LaAgGa2Al (Imm2, orthorhombic) by SCAN (remark: doubtful: it includes the strain energy of another functional's geometry) -> formation energy per atom -0.60 eV per atom
HfTaNiSi3 (Amm2, orthorhombic) by hybrid DFT (HSE06) -> wavenumber of the lowest-lying optical phonon at the Brillouin zone centre (negative if imaginary) 119.3 cm⁻¹
ZrIn3 (I4/mmm), +2.4% biaxial strain in the (001) plane by PET-MAD-S 1.6 (machine-learned potential) -> energy relative to the unstrained structure 13.34 meV per atom, average in-plane normal stress (+ tensile, − compressive) 3.922 GPa
Mg4Co (I4/m, tetragonal) by HSE12s -> calculated bandgap energy 0.00 eV
Cu6AuAl (P-6m2) by DFT (r2SCAN) -> D_calc 9.955 g/cm3, average nearest-neighbor distance 2.566 Å, lattice parameter a 5.246 Å, lattice parameter c 4.235 Å, mean Au-site bond distance (CN = 12) 2.632 Å
MnGaSn (I4mm), +0.5% biaxial strain in the (001) plane by LAK -> total magnetic moment per atom 0.00 μ_B/atom
PdAg7 (Fm-3m, cubic) by PET-OMAD-S (machine-learned potential) -> wavenumber of the lowest-lying optical phonon at the Brillouin zone centre (negative if imaginary) 85.21 cm⁻¹
Tl2SiCl6 (Fm-3m) by DFT (PBEsol) -> formation energy per atom -1.12 eV per atom
VCo2Zn (P4/mmm, tetragonal) by DFT-LDA -> V/N 11.0 Å3/atom
Cd2HgSSe2 (P3m1, trigonal) by N12 -> K_0 51 GPa
BaIn2Ga2 (I4/mmm), at 2 GPa by HSEsol+SOC -> wavenumber of the lowest-lying optical phonon at the Brillouin zone centre (negative if imaginary) 27.59 cm⁻¹
Ta2WVC4 (Cmmm, orthorhombic) by DFT (PBEsol) -> elastic-constant Debye temperature T_D 631.4 K
CsRb2InBr4 (P2/m, monoclinic), +1.2% strain applied along the [010] axis by DFT (r2SCAN) -> lattice parameter a 8.472 Å, lattice constant b 4.980 Å, lattice parameter c 8.509 Å, D_calc 3.630 g/cm3, average nearest-neighbor distance 3.440 Å, d_min(Rb–first shell) 3.400 Å
Li2CaTiO4 (I-42m, tetragonal) by BEEF-vdW -> c33 58.92 GPa, c44 42.61 GPa, Poisson's ratio (Voigt–Reuss–Hill average) 0.290, polycrystalline longitudinal sound velocity 6.370 km s⁻¹, v_t (polycrystal) 3.466 km s⁻¹, elastic-constant Debye temperature T_D 506.6 K
iron (Fm-3m, cubic), at 5 gigapascals by DFT-LDA (remark: doubtful) -> V/N 9.5 Å3/atom; vs observed: Fe (Fm-3m) at ambient pressure: volume 11.58 Å³/atom (diffraction)
Mn2CoAl (F-43m, cubic), +3% [110]/[001] shear strain by optB86b-vdW (remark: doubtful: the run may have ended in a false, metastable or unconverged electronic or spin state) -> total magnetic moment per atom 1.68 μ_B/atom; vs observed: unstrained Mn2CoAl (F-43m): saturation moment per atom 0.5 μB (polycrystal, 5 K, SQUID magnetometry)